Calculated properties

| Crystal | Space group | System | Functional | Remark | Result | expt. |
|---|---|---|---|---|---|---|
| Hf3CN2 | Cmcm | - | GGA-PBE | - | V/N 12.0 Å³ per atom | - |
| Mg3N2O8 | P21/c | +1% uniaxial strain along [001] | PBE+D3 | doubtful | hole effective mass (harmonic mean over directions) 7.424 m_0 | - |
| In3PAs2 | Pmm2 | - | GFN1-xTB (tight binding) | - | G_VRH 16.41 GPa; VRH-averaged elastic modulus E 44.96 GPa; isotropic Poisson ratio (VRH) 0.370; HV (empirical estimate) 2.478 GPa; longitudinal acoustic velocity (polycrystalline average) 3.879 km/s; polycrystalline transverse sound velocity 1.762 km/s | - |
| silver bromide (AgBr) | F4̄3m | biaxial ε∥ = +0.5%, (001) plane | r²SCAN | - | V/N 30.4 Å³ per atom | unstrained AgBr (Fm-3m): volume = 24.07 Å³/atom (diffraction) |
| Heusler MnNi₂Sn | Fm3̄m | uniaxially strained by +2% along [110] | revPBE | - | average DOS within approximately ±0.2 eV of the Fermi level 0.644 states/eV per atom; average band velocity magnitude at EF 4.401 10⁵ m/s; degree of spin polarisation around EF -27.44 %; maximum local spin moment 3.409 μ_B | - |
| Bi₂InSbS₆ | R3m | - | PBE+D3(BJ) | - | heat of formation -0.49 eV/atom | - |
| Ti2TaVSi4 | Pmmm | -1.2% uniaxial strain along [100] | GGA-PBEsol | - | maximum first-shell Ta–neighbour separation r_max 2.889 Å; mean transverse normal strain 0.450 % | - |
| ordered Ta₀.₂₅Nb₀.₇₅O₂ | Cmmm | - | GGA-PBEsol | - | K0 258 GPa | - |
| rocksalt sodium fluoride | - | under an applied pressure of 4 GPa | r²SCAN | - | V/N 11.2 Å³ per atom | NaF (Fm-3m) at ambient pressure: volume = 12.49 Å³/atom (341 K, diffraction) |
| LaPt₅ | P6/mmm | uniaxially strained by +0.8% along [11̄00] | r²SCAN | - | V/N 18.8 Å³ per atom | unstrained LaPt5 (P6/mmm): volume = 18.42 Å³/atom (diffraction) |
| Sr₂IrNiO₆ | I4/m | - | DFT-LDA | - | maximum local spin moment 0.001 μ_B | - |
| Ga₄NP₂As | R3m | - | DFT-LDA | - | calculated band gap Eg 0.00 eV | - |
| CsRbSnF6 | P3m1 | +2% biaxial strain in the (10-10) plane | PBE0@PBE | - | calculated band gap Eg 8.55 eV | - |
| gamma-copper(I) iodide | F4̄3m | - | GGA-PBE | doubtful | mean electronic dielectric constant ε∞ 6.314 | electronic permittivity = 5.5 (optical dielectric constant) |
| MgPb₄S₃Se₂ | Cm | - | GGA-PBE | - | calculated band gap Eg 0.71 eV | - |
| aluminum antimonide (AlSb) | F4̄3m | +3% equibiaxial strain in (111), other strain components zero | PET-MAD-S 1.6+D3(BJ) (machine-learned potential) | - | strain-induced change in total energy 20.73 meV atom⁻¹; mean biaxial stress (tension positive) 3.528 GPa | - |
| PtNi3Pb2Si2 | Pm | - | SevenNet-l3i5 (machine-learned potential) | - | heat of formation -0.29 eV/atom | - |
| Li₂SbNbO₆ | P4/mmm | - | GGA-PBEsol | - | V/N 12.0 Å³ per atom | - |
| Mg₆CdS₇ | R3̄m | - | GGA-PBE | - | calculated band gap Eg 1.92 eV | - |
| CuBePI | Pmm2 | under an applied pressure of 1 GPa | r²SCAN | - | V/N 20.3 Å³ per atom | - |
| ordered Sn₀.₅Si₀.₅O₂ | P2 | - | GGA-PBE | doubtful: it includes the strain energy of another functional's geometry | heat of formation -1.87 eV/atom | - |
| tetragonal WSi2 | I4/mmm | - | PET-OMat-S (machine-learned potential) | - | lowest ω_opt(Γ) (< 0 if imaginary) 254.6 1/cm | - |
| Ni₇Si₄ | P6̄m2 | - | MACE-MPA-0 (machine-learned potential) | - | heat of formation -0.47 eV/atom | - |
| Cr₂MoO₉ | Cmmm | - | MACE-MPA-0 (machine-learned potential) | - | lowest ω_opt(Γ) (< 0 if imaginary) -428.0 1/cm | - |
| ordered Ga₀.₅In₀.₅N | R3̄m | - | GGA-PBEsol | - | heat of formation -0.15 eV/atom | - |
| CdMnS₂ | Cm | - | PBE+U | - | hole effective mass (harmonic mean over directions) 0.504 m_0; maximum local spin moment 4.310 μ_B | - |
| PbCaZrTiO₆ | F4̄3m | - | GGA-PBEsol | doubtful: it includes the strain energy of another functional's geometry | heat of formation -2.92 eV/atom | - |
| AlN | Fm-3m | -2% biaxial strain in the (001) plane | PET-MAD-S 1.6+D3(BJ) (machine-learned potential) | - | strain-induced change in total energy 10.07 meV atom⁻¹; mean biaxial stress (tension positive) -10.48 GPa | - |
| Co3Pd2Ni2 | R3m | +1.6% biaxial strain in the (0001) plane | DFT-LDA | - | net spin moment 1.01 μB per atom | - |
| GaAl₂AsSb₂ | Pm | sheared by +2.25% between the [010] and [100] axes | HSE06@PBE | - | calculated band gap Eg 1.01 eV | - |
| ZrFe₆Ge₆ | P6/mmm | ferromagnetic | r²SCAN | doubtful | heat of formation -0.20 eV/atom | - |
| BaSrTiZrO₆ | F4̄3m | biaxial ε∥ = -2.4%, (001) plane | GGA-PBEsol | - | V/N 12.8 Å³ per atom | - |